First-principles data

GeSc2Te4 in I-4m2, (100) surface, 5.8 Å film
functional: GGA-PBEsol
calculated direct gap Eg,dir: 1.136 eV

monoclinic Mg2Nb2O7 in C2/m, no. 12, (010) face, 13.1 Å slab
functional: r²SCAN
calculated direct gap Eg,dir: 4.058 eV

tetragonal BrSbSr2 in I41/amd, no. 141
functional: r²SCAN
calculated direct gap Eg,dir: 1.333 eV

GaAl2PSb2 in Cm, (010) surface, 8.4 Å film
functional: HSEsol
calculated direct gap Eg,dir: 1.631 eV

monoclinic Bi2CaO4 in C2/m, no. 12, (001) face, 12.2 Å slab
functional: r2SCAN+rVV10
calculated direct gap Eg,dir: 2.614 eV

monoclinic AsPRh in P21/c, no. 14, (100) face, 10.9 Å slab
functional: GGA-PBEsol
remark: doubtful: the gap is so narrow that the bands may be crossed or inverted
calculated direct gap Eg,dir: 0.262 eV

ScNbO4 in C2/m, (110) surface, 11.1 Å film
functional: DFT-LDA
calculated direct gap Eg,dir: 3.533 eV
observed: ScNbO4 (P2/c): optical gap = 4.8 eV (from a fit with excitons, not a Tauc plot, at room temperature, by diffuse reflectance, on a powder)

orthorhombic CuScSeSrTe2 in Cmcm, no. 63, (110) face, 7.9 Å slab
functional: HSE
calculated direct gap Eg,dir: 2.037 eV

tetragonal AsInO4 in I41/amd, no. 141
functional: HSE
calculated direct gap Eg,dir: 3.845 eV

monoclinic F8SrY2 in C2, no. 5
functional: HSE
calculated direct gap Eg,dir: 8.892 eV

BeTlCl3 in C2/m, (001) surface, 10.5 Å film
functional: HSE
calculated direct gap Eg,dir: 5.426 eV

PbO2 in Pnma
functional: HSEsol+SOC
remark: doubtful
calculated direct gap Eg,dir: 0.630 eV

tetragonal Ag2BeS4Sn in I-42m, no. 121, (100) face, 5.2 Å slab
functional: r²SCAN
calculated direct gap Eg,dir: 1.013 eV

orthorhombic BGa2N3 in Imm2, no. 44, (100) face, 8.8 Å slab
functional: HSE
calculated direct gap Eg,dir: 3.445 eV

monoclinic InSbSe in Pm, no. 6, 2D slab, 2-layer stack
functional: HISS
calculated direct gap Eg,dir: 1.980 eV
directionally averaged hole effective mass (harmonic mean): 1.548 m_e

Ga4AlP3Sb2 in Cm
functional: r²SCAN
calculated direct gap Eg,dir: 0.956 eV

arsenopyrite-type AsFeSe
functional: HSE
calculated direct gap Eg,dir: 1.301 eV
observed: band gap = 0.6 eV (arsenopyrite type, ceramic, thermal gap, from data at 600-900 K, resistivity versus temperature)

orthorhombic InNa5O4 in Pmmn, no. 59, (100) face, 11.0 Å slab
functional: HSE
calculated direct gap Eg,dir: 2.739 eV

monoclinic Cd2SeTe2Zn in Cm, no. 8, (010) face, 8.8 Å slab
functional: HSE03
calculated direct gap Eg,dir: 2.164 eV

KAuSe in Cmcm, (010) surface, 4.1 Å film
functional: HSEsol
calculated direct gap Eg,dir: 2.771 eV

Na3Bi in P-3c1, (0001) surface, 14.4 Å film
functional: HSE12s+SOC
remark: doubtful: the gap is so narrow that the bands may be crossed or inverted
calculated direct gap Eg,dir: 0.043 eV
observed: Na3Bi (6-layer polytype, P63/mmc): band gap = 0.07 eV (film, 3 layers, 4.5 K, scanning tunnelling spectroscopy)

tetragonal F5KNaNbO in P4/nmm, no. 129
functional: HSE
calculated direct gap Eg,dir: 6.467 eV

orthorhombic CaO2 in Immm, no. 71, (001) face, 9.1 Å slab
functional: HSEsol
calculated direct gap Eg,dir: 4.082 eV

rhombohedral Cu2MgSe2 in R-3m, no. 166, (11-20) face, 15.7 Å slab
functional: GGA-PBEsol
calculated direct gap Eg,dir: 0.419 eV

plumboselite (O5Pb3Se) in Cmc21, no. 36, 2D slab, 2-layer stack
functional: HSE
calculated direct gap Eg,dir: 3.863 eV

trigonal ordered CaAuP0.5Sb0.5 in P3m1, no. 156, (11-20) face, 6.7 Å slab
functional: GGA-PBEsol
calculated direct gap Eg,dir: 1.180 eV

TlSbTeO6 in P312, (11-20) surface, 10.6 Å film
functional: HISS
calculated direct gap Eg,dir: 3.926 eV

trigonal Cl6InRbSn in P312, no. 149, (11-20) face, 10.6 Å slab
functional: HISS
calculated direct gap Eg,dir: 4.635 eV

monoclinic O4SnZr in C2/c, no. 15, (001) face, 3.8 Å slab
functional: GGA-PBEsol
calculated direct gap Eg,dir: 2.714 eV

trigonal CaCu2S2 in P-3m1, no. 164, (11-20) face, 7.7 Å slab
functional: HSE
calculated direct gap Eg,dir: 2.240 eV

tetragonal ordered NaBr0.2I0.8 in I4/mmm, no. 139
functional: r²SCAN
calculated direct gap Eg,dir: 4.411 eV

Li6UO6 in R-3m, (10-11) surface, 5.2 Å film
functional: HSE
calculated direct gap Eg,dir: 4.146 eV